formula, space group, theory, remark, formation energy from the elements [eV/atom], measured
B20 RhGe, P213, r2SCAN, -, -0.5, "RhGe (Pnma): formation enthalpy -113.8 kJ/mol, or -0.5897 eV/atom (direct synthesis calorimetry)"
TiCuAl, P3m1, r2SCAN, doubtful: it includes the strain energy of another functional's geometry, -0.1, -
AlAs2GaInSb, "C2, No. 5", MACE-MPA-0 (machine-learned potential), -, -0.3, -
O6SiSnZn2, "R3, No. 146", SCAN, doubtful: it includes the strain energy of another functional's geometry, -2.1, -
BaGaLaO4, "P212121, No. 19", MACE-MPA-0 (machine-learned potential), -, -2.9, -
C3Hf5N3Zr, "Cm, No. 8", PBEsol, -, -1.7, -
AsNNb2, "Pc, No. 7", PBE, -, -0.5, -
Cd2S8SeTeZn8, "Pm, No. 6", PBEsol, -, -0.7, -
In3O6Sc, "R3, No. 146", WC, -, -2.1, -
LuNaSSe, I41md, PBE, -, -1.7, -
Hf2SSe2Te, Pm, PBE+rVV10L, doubtful: it includes the strain energy of another functional's geometry, -1.3, -
S4TeZn5, "I-4m2, No. 119", optB86b-vdW, doubtful: it includes the strain energy of another functional's geometry, -0.8, -
HfSn, "R-3m, No. 166", PET-MAD-S 1.6 (machine-learned potential), -, -0.2, -
AlInLi2Se4, "I-4, No. 82", PBE, -, -1.0, -
Pt2Mo-type VNi2, Immm, PBEsol, -, -0.3, -
Si4Sn3, "R3m, No. 160", vdW-DF2, doubtful: it includes the strain energy of another functional's geometry, 0.3, -